Simulation summary

compound; symmetry; case; experimental value; functional; remark; result
IrAgCu₂; P4/mmm; at 2.5 GPa; -; HSE06; -; computed band-gap energy 0.0 eV
SrMnCuP₂; I-4m2; -; -; HSE06; not the ground state; net magnetic moment μ 0.8 μB per atom
SrCaPb₂TeSeS₂; Pm; -; -; PBEsol; -; computed band-gap energy 1.4 eV
CoNbVO₆; P1; -; -; SevenNet-l3i5 (machine-learned potential); -; B0 84 GPa
K₂SCl₄; I4/mmm; -; -; SevenNet-l3i5 (machine-learned potential); -; B0 10 GPa
MnAu₅; P-62m; at 6 GPa; -; MS2; -; "average DOS within approximately ±0.2 eV of the Fermi level 0.365 states/eV per atom; spin polarization near EF -22.46 %; maximum spin magnetic moment on a single atom 4.144 μB"
SiGe₉; I-4m2; +1.6% uniaxial strain along [110]; -; HSE06; -; computed band-gap energy 0.8 eV
fluorite-type AuAl₂; -; +1.2% biaxial strain in the (001) plane; unstrained AuAl2 (Fm-3m): volume 18.00 Å³/atom (diffraction); SevenNet-l3i5 (machine-learned potential); -; atomic volume 19 Å³ per atom
Mg2Zn2CdS5; Cm; -; -; r²SCAN; -; "mean clamped-ion dielectric constant 4.702; static refractive index n(0) averaged over directions 2.168"
C54 NbSi₂; -; -; -; r²SCAN; -; average DOS within approximately ±0.2 eV of the Fermi level 0.269 states/eV per atom
SnZrS3Se; Cm; -; -; LDA; doubtful: it includes the strain energy of another functional's geometry; ΔHf -1.0 eV per atom
Ti₂CuIn; P4/mmm; -; -; PBEsol; doubtful; maximum spin magnetic moment on a single atom 0.177 μB
Cd₂HgZn₂S₅; R3m; -; -; GAM; -; ΔHf -0.5 eV per atom
Hf₃TiRh₄P₄; P-43m; -; -; HSE06; without LO-TO splitting; maximum zone-center phonon frequency (no LO-TO splitting) 324 cm⁻¹
BAl₄Sb₅; I-4; -; -; r²SCAN; without LO-TO splitting; maximum zone-center phonon frequency (no LO-TO splitting) 506 cm⁻¹
Y₂AuO₂; I4/mmm; -; -; r2SCAN+D3(BJ); -; average DOS within approximately ±0.2 eV of the Fermi level 0.172 states/eV per atom
KRbTlI₃; C2/c; -; -; r²SCAN; -; "maximum zone-centre vibrational frequency of the computational cell 112.4 cm⁻¹; K₂TlI₃–Rb₂TlI₃ mixing energy (Immm endmembers as reference) 1.158 meV/atom"
Cd₃S₂Te; I-4m2; -; -; HSE06; -; computed Eg^dir 1.444 eV
Ga₂S₂Se; I4₁md; -; -; PBEsol; without LO-TO splitting; maximum zone-center phonon frequency (no LO-TO splitting) 384 cm⁻¹
Ni₃Ga₂Al; P4/mmm; -; -; PBEsol; -; atomic volume 12 Å³ per atom
Hg₅ZnS₅Te; Cm; -; -; PET-OMat-S (machine-learned potential); -; lowest optical phonon frequency at Γ (imaginary shown as negative) -53.76 cm⁻¹
Ga2TeS; P63mc; +2.4% biaxial strain in the (0001) plane, other dimensions held; -; r2SCAN+D3(BJ); -; "E_strained − E_unstrained 10.28 meV/atom; avg. in-plane stress (+ = tension) 2.517 GPa"
BaAl2O4; P6322; -1.5% uniaxial strain along [0001]; unstrained BaAl2O4 (P6322): volume 14.88 Å³/atom (diffraction); MACE-MPA-0 (machine-learned potential); -; atomic volume 15 Å³ per atom
SrMg2Sb2; P-3m1; -; volume 29.96 Å³/atom (diffraction); PET-OMat-S+D3(BJ) (machine-learned potential); -; atomic volume 29 Å³ per atom
GaS; R-3m; -; GaS (P63/mmc): volume 21.57 Å³/atom (diffraction); r2SCAN+D3(BJ); -; atomic volume 22 Å³ per atom
InGaPoSe₂; Cc; -; -; HSE06; -; computed Eg^dir 1.854 eV
ZrGe₃Si₂N₈; R-3m; -; -; PBEsol; -; B0 233 GPa
ICl; Cmcm; -; -; HSE06+D3; -; computed Eg^dir 2.863 eV
defect chalcopyrite CdAl2Se4; I-4; -; -; SOGGA; without LO-TO splitting; maximum zone-center phonon frequency (no LO-TO splitting) 375 cm⁻¹
Zn4Bi2IBr; I-4; -; -; PBEsol; -; lowest optical phonon frequency at Γ (imaginary shown as negative) 26.73 cm⁻¹
LaNbO₄; I4₁/a; +3% uniaxial strain along [001]; unstrained LaNbO4 (C2/c): volume 13.95 Å³/atom (diffraction); SOGGA; -; atomic volume 14 Å³ per atom
Pb₆STe₅; P-3m1; -; -; PBEsol; -; B0 47 GPa